{"compound": "Ta2Nb3N5", "space_group": "P-6m2, hexagonal", "system": "point defect Nb_Ta^{×}, 40-atom simulation cell", "method": "DFT (PBE)", "density of states within about 0.4 eV of the Fermi energy [states/eV per atom]": 0.101}
{"compound": "MnZn2Te3", "space_group": "Cm, monoclinic", "system": "point defect Cl_Te (next to 2 Mn and 2 Zn), substituted fraction x = 1/18", "method": "DFT (PBE)", "ΔE_sub [eV]": 0.18}
{"compound": "K2PtH4", "space_group": "I4/mmm, tetragonal", "system": "(100) facet, 14.2 Å thick", "method": "DFT-LDA", "remark": "doubtful: it includes the strain energy of another functional's geometry", "specific surface energy [J/m²]": 0.34}
{"compound": "WGeSi", "space_group": "I4mm, tetragonal", "system": "(110) facet, 9.2 Å thick", "method": "DFT (PBE)", "remark": "doubtful: it includes the strain energy of another functional's geometry", "specific surface energy [J/m²]": 1.97}
{"compound": "In3AlB2N6", "space_group": "P31m", "method": "DFT (PBE)", "remark": "doubtful: the cell and its end members may not have kept one structure", "energy relative to the composition-weighted average of InAlN2 and InBN2 in their P3m1 forms [meV/atom]": -3.307}
{"compound": "titanium dioxide", "space_group": "P6422, hexagonal", "system": "point defect F_O, dopant: F, 16.7%", "experiment": "undoped TiO2 (phase not stated): band gap 3.0 eV (298 K)", "method": "HSE06 hybrid DFT", "calculated largest gap near EF [eV]": 3.734, "calculated energy of the lowest unoccupied state relative to the highest occupied state [eV]": 0.839, "cell spin magnetic moment [Bohr magnetons]": 1, "maximum site-projected spin moment [Bohr magnetons]": 0.499}
{"compound": "hexagonal lanthanum oxysulfide", "system": "(10-11) facet, 9.3 Å thick", "method": "PBE0@PBE", "calculated energy band gap [eV]": 5.00}
{"compound": "3R-copper indium oxide", "system": "(10-10) facet, 4.8 Å thick", "method": "DFT (PBE)", "mean nearest-neighbour distance [angstrom]": 1.883, "film thickness t from the outermost nuclear positions [angstrom]": 4.335, "shortest nearest-neighbor distance [angstrom]": 1.720}
{"compound": "TiVO4", "space_group": "Pc, monoclinic", "method": "SevenNet-l3i5 (machine-learned potential)", "bulk modulus K [GPa]": 189}
{"compound": "GaAl5P6", "space_group": "Cm, monoclinic", "system": "point defect Vac_Al^{×} (site 2 of 5), 36 atoms per supercell, pure elements as reference", "method": "DFT (PBEsol)", "remark": "doubtful", "energy of formation [eV]": 5.13}
{"compound": "Ir2ZnSi2", "space_group": "P-3m1, trigonal", "system": "point defect Ge_Si, dopant: Ge, 8.33%", "method": "DFT (PBE)", "lattice constant a [angstrom]": 4.061, "cell length c [angstrom]": 5.328, "average distance from the dopant site to its 4 nearest neighbors [angstrom]": 2.529, "volume change per atom [%]": -0.095}
{"compound": "ScIn3N4", "space_group": "Pm-3m", "system": "C substituting for N (next to 4 In and 2 Sc), 12.5% C", "method": "DFT (PBEsol)", "calculated energy of the lowest unoccupied state relative to the highest occupied state [eV]": 0.000}
{"compound": "PtPdSe2S2", "space_group": "P21/c, monoclinic", "method": "DFT-LDA", "volume [A^3/atom]": 19.8}
{"compound": "rock-salt PbSe", "space_group": "Fm-3m", "experiment": "volume 28.45 Å³/atom (120 K, diffraction)", "method": "r2SCAN meta-GGA", "volume [A^3/atom]": 29.5}
{"compound": "CuSe2", "space_group": "Pnnm", "system": "(010) surface, 15.6 Å film", "method": "DFT (PBEsol)", "electron work function [eV]": 5.11}
{"compound": "alpha-Sr2VO4", "space_group": "I4/mmm, tetragonal", "system": "(001) facet, 6.3 Å thick", "method": "r2SCAN meta-GGA", "electron work function [eV]": 1.96}
{"compound": "fcc copper", "system": "(111) facet, 22.6 Å thick", "experiment": "Cu (Fm-3m): mean surface energy 1.73 J/m² (at high temperature, in vacuum or inert gas, zero creep)", "method": "EAM (force field)", "specific surface energy [J/m²]": 1.24}
{"compound": "La2O3", "space_group": "C2/m", "system": "Cl substituting for O (4-fold site), under -2.4% of biaxial strain in the (10-10) plane, 1 in 24", "method": "PBE+D4", "remark": "doubtful: it includes the strain energy of another functional's geometry", "ΔE_sub [eV]": 4.46}
{"compound": "wurtzite ZnTe", "space_group": "P63mc", "system": "(10-10) surface, 15.1 Å film", "experiment": "ZnTe (F-43m): surface energy 0.56 J/m² ((110) face, fracture energy, fracture experiments)", "method": "DFT (PBE)", "specific surface energy [J/m²]": 0.21}
{"compound": "hafnium titanate", "space_group": "P21212, orthorhombic", "system": "point defect Vac_Hf^{×}, 24-atom simulation cell", "method": "DFT (PBE)", "cell spin magnetic moment [Bohr magnetons]": 4, "maximum site-projected spin moment [Bohr magnetons]": 0.395}
{"compound": "BiVC2", "space_group": "P3m1, trigonal", "system": "2D form, 1 layer thick", "method": "rev-vdW-DF2", "density of states within about 0.2 eV of the Fermi energy [states/eV per atom]": 0.520}
{"compound": "NaPt3B", "space_group": "P6/mmm, hexagonal", "system": "point defect B_i^{×}, 30-atom simulation cell", "method": "r2SCAN meta-GGA", "density of states within about 0.4 eV of the Fermi energy [states/eV per atom]": 0.241}
{"compound": "GaAlN2", "space_group": "P3m1, trigonal", "system": "point defect Vac_Al^{×} (site 2 of 3), 48-atom simulation cell", "method": "PBE+D3(BJ)", "cell spin magnetic moment [Bohr magnetons]": 3, "maximum site-projected spin moment [Bohr magnetons]": 0.264}
{"compound": "Cu3Au-type HfIr3", "system": "(111) facet, 6.8 Å thick", "method": "DFT (PBE)", "remark": "doubtful: it includes the strain energy of another functional's geometry", "specific surface energy [J/m²]": 2.44}
{"compound": "HfSnS4", "space_group": "I-4", "method": "DFT (PBE)", "lattice constant a [angstrom]": 6.063, "cell length c [angstrom]": 10.26}
{"compound": "ZrSn2Se5S", "system": "2D form", "method": "r2SCAN meta-GGA", "electron affinity χ [eV]": 5.60}
{"compound": "molybdenum disulfide", "system": "point defect W_Mo in a sheet, substituted fraction x = 1/12", "method": "DFT (PBE)", "remark": "doubtful", "ΔE_sub [eV]": 0.19}
{"compound": "Al2Cu", "space_group": "Pmmm, orthorhombic", "system": "(110) facet, 8.7 Å thick", "method": "DFT (PBEsol)", "specific surface energy [J/m²]": 1.01}
{"compound": "In4AsP2Sb", "space_group": "I-42m, tetragonal", "method": "GFN1-xTB (tight binding)", "volume [A^3/atom]": 28.6}
{"compound": "ZrNbCN", "space_group": "R3m, rhombohedral", "system": "point defect S_N, dopant: S, 14.3%", "method": "r2SCAN meta-GGA", "density of states within about 0.4 eV of the Fermi energy [states/eV per atom]": 0.324}
{"compound": "scheelite-type yttrium arsenate", "space_group": "I41/a, tetragonal", "method": "HSE06@PBE", "calculated largest gap near EF [eV]": 6.038, "calculated energy of the lowest unoccupied state relative to the highest occupied state [eV]": 6.038}
{"compound": "Ge2BiSb3Te8", "space_group": "P1, triclinic", "system": "point defect Bi_Sb^{×} (next to 3 Sb and 3 Te), 28 atoms per supercell, pure elements as reference", "method": "SevenNet-l3i5 (machine-learned potential)", "energy of formation [eV]": -0.14}